First-principles data

ordered In₀.₈Ga₀.₂As₀.₈Sb₀.₂ (space group R3m, No. 160)
functional: PET-OMAD-S (machine-learned potential)
lowest optical phonon at the zone centre (negative if imaginary): 29.68 cm⁻¹

HfSnGe₂O₈ (space group Cmm2, No. 35)
functional: HSE06@PBE
theoretical widest gap near the Fermi level: 3.666 eV
theoretical gap between filled and empty levels: 3.666 eV

LiMg₂ (space group R32, No. 155), (101̄0) surface plane, slab thickness = 6.3 Å
functional: MEAM (force field)
surface energy: 0.7 J/m2

YScInAlN4 (space group Pm)
functional: DFT-PBEsol
volume: 12 Å³/atom

PtCrSb2, (10-10) film, about 7 Å thick, with Bi for the outermost Sb
functional: AM05
work function: 4.2 eV

2H-GaS, 2D slab, 1-layer slab
functional: r2SCAN+D3(BJ)
electron affinity: 3.7 eV

Ga₂AlNAs₂ (space group I4̄m2, No. 119)
functional: DFT-PBEsol
lattice constant a: 3.744 Å
lattice constant c: 15.76 Å
density: 4.966 g/cm³
mean distance to the nearest neighbour: 2.247 Å
shortest distance between two atoms: 2.097 Å

ordered Al₀.₂₅In₀.₁₂₅Ga₀.₆₂₅As (space group Cm, No. 8)
functional: DFT-PBE
formation energy: -0.4 eV/atom

SiSbAsO7 (space group P63)
functional: SevenNet-0 (machine-learned potential)
remark: doubtful: the cell and its end members may not have kept one structure
energy of mixing from SiSb2O7 and SiAs2O7 in the P63/m structure: 8.666 meV/atom

α-quartz SiO₂ (space group P3₂21, No. 154), (0001) surface plane, slab thickness = 9.2 Å
functional: DFT (LDA)
theoretical band gap: 3.6 eV
experimental value: bulk SiO2 (quartz, P3121): band gap = 9.0 eV (approximate)

Ru₂B₃ (space group P6₃/mmc, No. 194), (101̄0) surface plane, slab thickness = 10.0 Å
functional: DFT-PBEsol
surface energy: 2.8 J/m2

Cs₂TiBrI₂Cl₃ (space group Cm, No. 8)
functional: DFT (LDA)
remark: doubtful
mean electron effective mass: 1.30 m_e

GeSi3O8 (space group Immm), Bi substituting for Si (site 1 of 2), 1 in 9
functional: DFT-PBEsol
remark: doubtful
net spin moment of the cell: 0.333 μB
largest spin moment on one atom: 0.053 μB

CsLaCdN2 (space group Cmc21), (100) surface, 7.4 Å film
functional: PBE+D4
electron affinity: 2.2 eV

RuNbO₄ (space group Cmmm, No. 65), (100) surface plane, slab thickness = 6.5 Å
functional: DFT-PBEsol
surface energy: 1.1 J/m2

TiO₂ (anatase), biaxially strained by +2.4% in the (001) plane
functional: DFT-PBE
lattice constant a: 3.894 Å
lattice constant c: 9.390 Å
experimental value: unstrained TiO2 (I41/amd): a = 3.784, c = 9.514 Å (diffraction)

rock-salt YS (space group Fm3̄m, No. 225), neutral vacant sulfur site (VS), supercell size: 32 atoms, chemical potential limit: Y-rich
functional: DFT (LDA)
remark: doubtful: it includes the strain energy of another functional's geometry
formation energy: 0.0 eV

ordered ZnS₀.₈Te₀.₂ (space group I4̄m2, No. 119), (100) surface plane, slab thickness = 3.9 Å
functional: DFT-PBEsol
remark: doubtful: the cells may differ in a second way, such as a distortion that only some of them made, so their differences needn't come from the stated change
ionization energy: 4.9 eV

ordered Cd₀.₅Zn₀.₅S₀.₇₅Se₀.₂₅ (space group Pm, No. 6), antimony replacing sulfur (SbS) (site 2 of 3), 16.7% Sb substitution
functional: DFT-PBEsol
theoretical widest gap near the Fermi level: 0.241 eV
theoretical gap between filled and empty levels: 0.000 eV

CoZnOS (space group P3m1, No. 156), (112̄0) surface plane, slab thickness = 3.4 Å
functional: DFT-PBEsol
net magnetic moment: 0.7 μB/atom

Co2Al5 (space group P63/mmc)
functional: MACE-MPA-0 (machine-learned potential)
formation energy: -0.5 eV/atom
experimental value: formation enthalpy = -290 kJ/mol, or -0.43 eV/atom (experimental value quoted from de Boer et al.)

ordered Ge₀.₉Si₀.₁ (space group Cm, No. 8)
functional: DFT-r2SCAN
lattice constant a: 6.919 Å
lattice constant b: 3.994 Å
lattice constant c: 16.46 Å

ordered Hf₀.₆Zr₀.₄N (space group C2/m, No. 12), carbon replacing nitrogen (CN) (site 2 of 3), 1 in every 15 substituted
functional: DFT-r2SCAN
density of states within about 0.4 eV of the Fermi level: 0.287 states/eV per atom

SrIrO₃ (space group Cmcm, No. 63), neutral vacant iridium site (VIr), 30 atoms per supercell
functional: DFT-PBE
density of states within about 0.4 eV of the Fermi level: 0.683 states/eV per atom